DFT results

At the SevenNet-l3i5 (machine-learned potential) level, ordered Ta0.8Nb0.2C (I4/m, tetragonal) shows a polycrystalline shear modulus in the Voigt-Reuss-Hill approximation of 159.2 GPa, a Young's modulus (Voigt–Reuss–Hill average) of 409.7 GPa, an elastic constant C11 of 610.5 GPa, an elastic constant C12 of 200.5 GPa, an elastic constant C13 of 151.5 GPa and an elastic constant C33 of 658.8 GPa.
At the AM05 level, Ta2Ir3Co3 (Pm) (remark: doubtful: it includes the strain energy of another functional's geometry) shows an E_form of -0.48 eV per atom.
According to LDA (VWN), VCu3 (Pmmn, orthorhombic) (remark: doubtful: it includes the strain energy of another functional's geometry) has an energy relative to the Fm-3m phase of -10.98 meV per atom.
At the PBEsol level, ZrNiGe (Pnma, orthorhombic) shows an average volume per atom of 15.2 A^3/atom.
According to PBEsol, ScNbF8 (Amm2) has a wavenumber of the lowest-lying optical phonon at the Brillouin zone centre (negative if imaginary) of 70.48 1/cm, a mean high-frequency relative permittivity of 2.837 and a static refractive index n(0) averaged over directions of 1.684.
At the optPBE-vdW level, C12H4I4O2S4 (P-1) (+0.5% biaxial strain in the (100) plane) shows an average volume per atom of 17.9 A^3/atom. As measured, unstrained C12H4I4O2S4 (P-1) has a volume of 17.76 Å³/atom (300 K, diffraction).
According to CHGNet 0.3.0 (machine-learned potential), Cs2AgBiBr6 (Fm-3m, cubic) has an average volume per atom of 37.8 A^3/atom.
At the LDA level, PdPb4 (Ccce, orthorhombic) (keeping the PdSn4 lattice) (remark: doubtful) shows an average DOS within approximately ±0.2 eV of the Fermi level of 0.325 states/eV per atom.
According to PBEsol, GeSiO4 (P-421m) (+1.6% biaxial strain in the (100) plane) has a strain energy per atom of 6.313 meV per atom and a mean in-plane stress (negative in compression) of 7.628 GPa.
According to HSE06, LaPtPdIn (P63mc, hexagonal) (remark: doubtful: it includes the strain energy of another functional's geometry) has an E_form of -1.05 eV per atom.
At the HSE06 level, TiSi2-type TiGe2 shows an average volume per atom of 15.7 A^3/atom. As measured, it has a volume of 15.97 Å³/atom (diffraction).
At the PBEsol level, Fe3Co4Ni5 (Pmm2, orthorhombic) (+1.5% biaxial strain in (001), no Poisson relaxation) shows an average DOS within approximately ±0.4 eV of the Fermi level of 0.923 states/eV per atom, a spin polarisation in the vicinity of the Fermi level of -46.80 %, a max. atomic spin moment m_s of 2.725 Bohr magnetons, a strain energy per atom of 6.801 meV per atom and a mean in-plane stress (negative in compression) of 6.913 GPa.
At the PBEsol level, Sc2IrNi2Pt (C2/m, monoclinic) shows an average DOS within approximately ±0.4 eV of the Fermi level of 0.880 states/eV per atom.
According to PBEsol, γ-Si3N4 (Fd-3m) (-0.8% uniaxial strain along [110]) has a strain energy per atom of 1.091 meV per atom and a σ_uniaxial (tensile > 0) of -5.114 GPa.
At the HSE06 level, Hf2WPt (P4/mmm, tetragonal) shows a θ_D from the mean sound velocity of 262.6 K.
According to MACE-MPA-0 (machine-learned potential), LaZrPd6 (P4/mmm, tetragonal) (under uniaxial strain of +1.5% in the [100] direction, other dimensions fixed) has a strain energy per atom of 2.804 meV per atom and a σ_uniaxial (tensile > 0) of 3.338 GPa.
According to HSE06, Sb3S2 (I4/mmm, tetragonal) (remark: doubtful: it includes the strain energy of another functional's geometry) has an E_form of 0.27 eV per atom.
At the PBEsol level, FePtNi2 (P4/mmm, tetragonal) shows a wavenumber of the lowest-lying optical phonon at the Brillouin zone centre (negative if imaginary) of 139.4 1/cm.
At the B3LYP level, r-BN (R3m) (at 1.5 GPa) shows a theoretical band gap of 5.73 eV. Experiment gives BN (3-layer polytype, R3m) at ambient pressure an optical gap of 5.95 eV (8 K, micro-photoluminescence).
At the PET-OMAD-S (machine-learned potential) level, CaCu2Al (P63/mmc, hexagonal) shows an incompressibility of 53 GPa.
At the r2SCAN+rVV10 level, C4H7N3Te2 (P21/c, monoclinic) (remark: doubtful: the cells may differ in a second way, such as a distortion that only some of them made, so their differences needn't come from the stated change) shows a harmonic average of the effective mass of holes over crystal directions of 0.926 m_e.
At the MACE-MPA-0 (machine-learned potential) level, VAlO3 (P63/mmc, hexagonal) shows an elastic constant C44 of 108.1 GPa, a Poisson's ratio (Voigt–Reuss–Hill average) of 0.308, an aggregate compressional wave velocity V_P of 8.339 km s⁻¹, a v_t (polycrystal) of 4.388 km s⁻¹ and a θ_D from the mean sound velocity of 677.6 K.
According to PBEsol, Th2CrSnN2As2 (P-4m2, tetragonal) has an average volume per atom of 19.1 A^3/atom.
At the GW (G₀W₀@PBE) level, a two-dimensional crystal of GeBiSbTe4 shows a theoretical band gap of 0.76 eV.